Compound; Symmetry; experiment; Method; Remark; Result
L12 FePt₃; -; FePt3 (disordered, Fm-3m): saturation moment per atom = 1 μB (disordered by plastic deformation, 24.9 at.% Fe); r²SCAN+D4; in its own antiferromagnetic order; net magnetic moment μ 0.0 μ_B/atom
CoGa3; P42/mnm; a = 6.242, c = 6.441 Å (powder X-ray diffraction with Si internal standard); PBE0; -; "cell length a 6.184 Å; lattice parameter c 6.360 Å"
Heusler Mn₂VAl; Fm3̄m, no. 225; -; rev-vdW-DF2; -; volume per atom 12 Å3/atom
Br3 In1; C2/m, no. 12; a = 6.646, b = 11.641, c = 6.633 Å (diffraction, on the paper's own axes); MS2; -; "cell length a 6.816 Å; unit-cell parameter b 11.798 Å; lattice parameter c 7.075 Å; beta 107.90 degrees"